Calculations on CrUMoO6 (space group P-31c) with r2SCAN+U yield a magnetisation μ0M of 0.65 T.
With r2SCAN+rVV10, we obtain for Ba4BiSbAt2 (space group P2/m) a mean Ba Bader volume of 31.9 Å^3, a mean Bi Bader volume of 62.5 Å^3, a mean Sb Bader volume of 60.8 Å^3 and a mean At Bader volume of 62.8 Å^3.
With DFT-r2SCAN, we obtain for CoNiIrGa (space group F-43m) a relative change in magnetic moment per unit volumetric strain, (dM/M)/(dV/V) of 0.88 and a bulk modulus B of 210 GPa.
With DFT-r2SCAN, we obtain for LiCrHfSe4 (space group P2/m) an electron effective mass me* along the b direction of 0.22 m0, a conduction-band effective mass at 2° from [101] of 1.9 m0 and a conduction-band effective mass at 2° from [10−1] of 13 m0.
Calculations on ZrCuAl (space group Imma) with DFT-r2SCAN yield an average net Bader charge per Zr atom of 1.13 e, an average net Bader charge per Cu atom of -1.32 e and an average net Bader charge per Al atom of 0.19 e.
Calculations on SrSc2Ga4 (space group Immm) with DFT-r2SCAN yield a reflectivity at 450 nm of 40 %, a reflectivity at 550 nm of 41 %, a reflectivity at 633 nm of 45 % and a reflectivity at 650 nm of 46 %.
With DFT-r2SCAN, we obtain for HfRhAuZn (space group I-4m2) a bulk resistivity times mean free path along the axis where the product is largest of 75.4 ×10⁻¹⁶ Ω m².
With DFT-HSE06, we obtain for TcCl2F2 (space group Immm) a calculated Eg of 2.47 eV.
Calculations on Sr2Fe(BO3)2 (space group C2/m) with DFT-HSE06 yield a calculated minimum direct band gap of 3.83 eV.
Calculations on Gd2B5 (space group P21/c) with DFT-r2SCAN yield a reflectivity at 450 nm of 39 %, a reflectivity at 550 nm of 44 %, a reflectivity at 633 nm of 44 % and a reflectivity at 650 nm of 44 %.
With DFT-r2SCAN, we obtain for MgHf2Rh4Sn (space group R-3m) a bulk resistivity times mean free path along the axis where the product is largest of 15.0 ×10⁻¹⁶ Ω m² and a charge-current spin polarization Pj of 18 %.
Calculations on magnesium selenide (space group P42/mnm) with r2SCAN+rVV10 yield a ΔHf of -1.42 eV atom⁻¹. When MgSe (Fm-3m) is measured, the formation enthalpy is -293 kJ/mol (powder, tabulated experimental enthalpy).
With DFT-r2SCAN, we obtain for Y2Mg3Ag2 (space group C2/m) a volume of 23.3 A^3/atom.
With DFT-r2SCAN, we obtain for NbCo9Al2 (space group P4/mmm) a magnetisation μ0M of 1.14 T and a spin polarisation at the Fermi level of -8 %.
Calculations on Ni3PtTe8 (space group C2/m) with r2SCAN+rVV10 yield a lightness (L*) of 85, an a* coordinate in CIELAB color space of -1, a CIELAB b* of 7 and a CIELAB chroma of 7.
Calculations on Zr6Ga3C2N (space group C2/m) with DFT-r2SCAN yield a G-modulus of 87.5 GPa, an elastic modulus of 217 GPa, a Poisson ratio of 0.24, a density of 6.63 g/cm3, a bulk modulus B of 139 GPa and a universal anisotropy index A^U of 0.85.
Calculations on Ba2AuGa3Al4 (space group P-4m2) with DFT-r2SCAN yield a plasma frequency ωp of 3.90 eV, an rms electron group velocity at EF of 6.10 ×10⁵ m/s, a product of electrical resistivity ρ and carrier mean free path λ of 21.6 ×10⁻¹⁶ Ω m², a lowest plasma frequency ωp of 2.34 eV, a largest principal value of ωp of 4.48 eV and an electrical resistivity times electron mean free path (ρ·λ) for transport along the best axis of 17.0 ×10⁻¹⁶ Ω m².
With r2SCAN+rVV10, we obtain for C16H11N5O7 (space group P-1) an E_hull of 471 meV atom⁻¹, a cohesive energy of the solid of 5.05 eV atom⁻¹ and a density of 1.71 g/cm3.
With r2SCAN+rVV10, we obtain for Ni3Te2 (space group C2/m) a mean Ni Bader volume of 11.7 Å^3 and a mean Te Bader volume of 27.5 Å^3.
With r2SCAN+rVV10, we obtain for C3H10Cl5Hg2N (space group P-1) a hole effective mass mh* at 11° to the [111] axis of 4.0 m0, an effective mass of holes at 22° to the a-axis of 5.9 m0 and a hole effective mass mh* at 10° to the [1−11] axis of 15 m0.
With DFT-r2SCAN, we obtain for Cd3(SeO3)2(SeO4) (space group P21) a Cd 4d orbital occupancy per atom of 9.9, a band center ε_4d − E_VBM of occupied Cd states of -6.07 eV, a Se 4p orbital occupancy per atom of 1.8, a band center ε_4p − E_VBM of occupied Se states of -4.74 eV, an O 2p orbital occupancy per atom of 5.0 and a band center ε_2p − E_VBM of occupied O states of -2.42 eV.
Calculations on MgCr2Ir3 (space group P4/mmm) with r2SCAN + SOC yield an orbital magnetic moment of chromium with spins along c of 0.036 μ_B and a Cr orbital moment for magnetization along [110] of 0.057 μ_B.
With DFT-r2SCAN, we obtain for Na2PaUO6 (space group P21/c) a total magnetic moment per atom of 0.10 μ_B/atom.
Calculations on Ni2Cu3Zn2 (space group P-1) with DFT-r2SCAN yield an elastic constant C11 of 264 GPa, an elastic constant C12 of 123 GPa, an elastic constant C13 of 106 GPa, an elastic constant C22 of 240 GPa, an elastic constant C23 of 131 GPa and an elastic constant C33 of 254 GPa.
Calculations on K2Mn3Cl8 (space group R-3m) with r2SCAN+U+rVV10 yield a mh* (ab plane) of 2.4 m0 and an effective mass of holes in the c direction of 42 m0.
With DFT-r2SCAN, we obtain for TlInAs2O7 (space group P-1) an energy separation between the two highest valence bands of 0.00 eV.
Calculations on Y2Fe5B4 (space group Fmmm) with DFT-r2SCAN yield an unscreened plasma energy of the conduction electrons of 2.40 eV, an unscreened plasma energy (minimum over polarisation directions) of 1.97 eV, a first (lowest) plasmon energy of 16.47 eV, a solar absorptance of an opaque sample of 49 %, a luminous transmittance T_lum for a 10 nm thin film of 28 % and a spectral extent of optical hyperbolicity of 0.00 eV.
With DFT-r2SCAN, we obtain for YSc2Ni (space group Immm) a plasma frequency ωp of 3.90 eV, an rms electron group velocity at EF of 3.40 ×10⁵ m/s, a product of electrical resistivity ρ and carrier mean free path λ of 11.7 ×10⁻¹⁶ Ω m², a lowest plasma frequency ωp of 3.44 eV, a largest principal value of ωp of 4.40 eV and an electrical resistivity times electron mean free path (ρ·λ) for transport along the best axis of 10.5 ×10⁻¹⁶ Ω m².
Calculations on SrMn2O4 (space group Pmmn) with r2SCAN+U yield an effective electron mass in the a direction of 1.0 m0 and an electron effective mass me* along the b direction of 40 m0.
Calculations on Ti3MoAu (space group Cmcm) with DFT-r2SCAN yield an interband contribution to ε2 at 3 eV of 19 and an interband contribution to ε2 at 5 eV of 7.5.
Calculations on SrBiO2Cl (space group Cmcm) with r2SCAN shifted to the HSE06 gap yield a long-wavelength refractive index of 1.98, a high-frequency dielectric constant ε∞ of 3.94, an index of refraction at 589 nm of 2.03, a zero-frequency electronic birefringence Δn(0) of 0.107, a birefringence (λ = 589 nm) of 0.118 and a Vd of 28.
Calculations on C11H7ClFN3O (space group Cc) with r2SCAN+rVV10 yield a minimum carbon–chlorine bond distance d_min of 1.73 angstrom.